DFT results

## Cr in Im-3m
r2SCAN meta-GGA results
DOS within ~0.2 eV of EF: 0.610 states/eV per atom
average electron speed at the Fermi level: 5.675 10⁵ m/s
intraband plasma frequency ωp (isotropic average): 7.223 eV
orientationally averaged ρλ figure of merit: 6.092 10⁻¹⁶ Ω m²

## rhombohedral Al4C3 in R-3m, +1% uniaxial strain along [0001]
DFT (PBE) results
energy difference ΔE with respect to the unstrained lattice: 1.197 meV atom⁻¹
uniaxial tensile stress (negative in compression): 3.340 GPa

## β-quartz GeO2, 8 GPa
HSE06@PBE results
theoretical minimum direct band gap: 5.532 eV
expt.: GeO2 (rutile, P42/mnm) at ambient pressure: band gap 4.68 eV (10 K, optical absorption)

## PtNa2I6 in Fm-3m
PET-OMat-S (machine-learned potential) results
average volume per atom: 39.0 Å³ per atom

## Hf8C3N3 in C2/m
r2SCAN meta-GGA results
shortest bond length from Hf to its first coordination sphere: 2.186 Å
maximum first-shell Hf–neighbour separation r_max: 2.317 Å

## La2MnAlO6 in P4/mmm, at 10 GPa
MS2 results
remark: doubtful: the run may have ended in a false, metastable or unconverged electronic or spin state
magnetization M: 0.20 μ_B/atom

## GaInPAs in P3m1, -0.5% (11-20) biaxial strain
DFT (PBEsol) results
average volume per atom: 23.9 Å³ per atom

## Al2YLaO6 in R32, +3.6% axial strain in the [11-20] direction
r2SCAN+D3(BJ) results
remark: doubtful: the cells may differ in a second way, such as a distortion that only some of them made, so their differences needn't come from the stated change
hole effective mass (harmonic mean over directions): 1.099 mₑ
energy difference ΔE with respect to the unstrained lattice: 12.84 meV atom⁻¹